[DFT-r2SCAN] K3SbSe3 [R3c]: bulk modulus = 14 GPa, shear modulus = 8 GPa, Young modulus = 21 GPa
[r²SCAN+rVV10] C16 Zr2Ni [I4/mcm]: cell volume per atom = 18.1 Å³/atom [lab value: volume = 18.32 Å³/atom (diffraction)]
[DFT-r2SCAN] RbMgCoF6 [Imma]: magnetization M = 0.00 μB/atom
[DFT-r2SCAN] GdMg2Cu3 [P4/nmm]: E_form = -0.10 eV atom⁻¹
[the Bethe-Salpeter equation (on r²SCAN's bands, from HSE06's gap)] platinum(IV) bromide (PtBr₄) [I4₁/a], gap: HSE06: first bright exciton energy (based on the HSE06 gap) = 1.74 eV
[DFT-r2SCAN] Li2Mg5Ni3O10 [C2/m] (remark: the magnetic order is undecided): magnetization M = 0.20 μB/atom
[DFT-r2SCAN] Ru-Mn-Sn compound Ru₂MnSn [Fm3̄m]: shear modulus = 109 GPa, Young modulus = 277 GPa
[DFT-r2SCAN] sodium silanide (NaSiH₃) [Pnma]: magnetization M = 0.00 μB/atom
[DFT-r2SCAN] BaCaCu [P63/mmc]: magnetization M = 0.00 μB/atom
[DFT-PBE] praseodymium osmium boride PrOs₂B₂ [Fddd] (remark: 4f levels left out): calculated band-gap energy = 0.00 eV
[r²SCAN+U+rVV10] Mn2CrBr2Cl4 [Pnnm]: maximum altermagnetic spin splitting = 0.36 eV, avg. altermagnetic splitting ΔE_avg = 0.139 eV, energy of the lowest non-altermagnetic order relative to the lowest altermagnetic order = 5.8 meV per magnetic atom
[DFT-PBE] KNaFe2O4 [Pc]: theoretical density = 3.17 g/cc, decomposition energy (negative if stable) = 24 meV/atom, atomisation energy per atom = 4.54 eV atom⁻¹
[DFT-PBE] BaSn(SO₄)₂ [P3̄], nonmagnetic calculation: cell volume per atom = 17.0 Å³/atom
[r²SCAN+U+rVV10] FeAu3Cl6 [P312]: theoretical density = 6.28 g/cc
[r²SCAN+rVV10] Rb₃TlAsTe₄ [P3]: magnetization M = 0.00 μB/atom
[DFT-PBE] Ca-Er-Mg compound Ca₂Er₂Mg₃ [I4/mmm] (remark: 4f moments left out): magnetization M = 0.00 μB/atom
[DFT-PBE] Be₂(SO₄)F₂ [I4̄2d]: cell volume per atom = 12.7 Å³/atom
[r²SCAN+rVV10] UNTe [P4/nmm]: cell volume per atom = 20.4 Å³/atom [lab value: volume = 19.60 Å³/atom (diffraction)]
[spin-polarised G0W0 from HSE06 (with PBE+U's spin-orbit coupling added)] hexagonal CsNiF3 [P63/mmc]: conduction band edge spin splitting (HSE06+G0W0 with SOC) = 0.15 eV, fundamental gap from one-shot GW on top of HSE06 including spin–orbit effects = 8.20 eV, HSE06+G0W0+SOC energy of the lowest empty d level relative to the conduction band minimum = 0.67 eV
[DFT-PBE] monoclinic SrBiO₃: cell volume per atom = 16.0 Å³/atom [lab value: volume = 15.38 Å³/atom (diffraction)]
[r²SCAN+rVV10] SnBrCl [Pmc21]: theoretical density = 4.52 g/cc, decomposition energy (negative if stable) = 28 meV/atom, atomisation energy per atom = 3.07 eV atom⁻¹
[DFT-r2SCAN] sodium barium plutonium oxide NaBa₂PuO₆ [P2₁/c] (remark: the magnetic order is undecided): magnetization M = 0.00 μB/atom
[DFT-r2SCAN] potassium cobalt phosphide K₂CoP₂ [Cmcm] (remark: the magnetic order is undecided): largest atomic magnetic moment = 1.12 μB, spontaneous magnetization = 0.10 T, modulus of the electron spin polarization P(EF) = 100 %, magnetic energy difference ΔE = E_other − EFM (lowest-energy other order) = 0.0 meV per magnetic atom
[DFT-r2SCAN] Ba2MnFeO5 [Pma2]: magnetization M = 0.00 μB/atom
[DFT-PBE] NaB2 [P6/mmm]: magnetization M = 0.00 μB/atom
[DFT-r2SCAN] InSnS2 [R-3m]: calculated band-gap energy = 0.00 eV
[r²SCAN+rVV10] NaScI4 [Cmcm]: cell volume per atom = 41.5 Å³/atom
[DFT-r2SCAN] Na2Ni3Fe2O10 [C2]: magnetization M = 0.00 μB/atom
[DFT-HSE06] indium thorium fluoride InThF₇ [Pmmm]: calculated band-gap energy = 7.34 eV
[r²SCAN+rVV10] rubidium chromium telluride RbCrTe₂ [R3m]: E_form = -0.79 eV atom⁻¹
[DFT-HSE06] calcium indium sulfide (CaIn₂S₄) [Fd3̄m]: calculated band-gap energy = 2.75 eV [lab value: band gap = 1.98 eV]
[DFT-r2SCAN] C15 GdRh₂: shear modulus = 62 GPa, Young modulus = 165 GPa